Computed values

We ran r2SCAN+rVV10 on SrSn3Br8 (R-3m, no. 166) and found that its per-atom electron population of the occupied Sn(5s) states is 2.0, its normalized first moment of the occupied Sn 5s projected density of states about the VBM is -4.99 eV, its per-atom electron population of the occupied Sn(5p) states is 1.4, its per-atom electron population of the occupied Br(4p) states is 5.4 and its normalized first moment of the occupied Br 4p projected density of states about the VBM is -2.35 eV.
We ran r2SCAN+U on Mn2SnF8 (C2/m, no. 12) and found that its Sn–F nearest-neighbor distance is 1.95 angstrom and its Mn–F nearest-neighbor distance is 2.09 angstrom.
We ran DFT (r2SCAN) on CaPdSb (P-6m2, no. 187) and found that its unscreened Drude plasma energy is 5.06 eV, its minimum unscreened ħω_p over polarizations is 4.53 eV, its lowest plasmon energy is 1.67 eV, its photon-energy span of the clear window above the plasmon is 0.22 eV, its fraction of incident sunlight absorbed by an opaque specimen is 45 % and its visible transmittance T_vis at a film thickness of 10 nm is 31 %.
We ran r2SCAN+U on CaMnO3 (Imma) and found that its formation energy per atom is -2.53 eV atom⁻¹. Experiment gives CaMnO3 (Pnma) a formation enthalpy of -1238 kJ/mol (powder).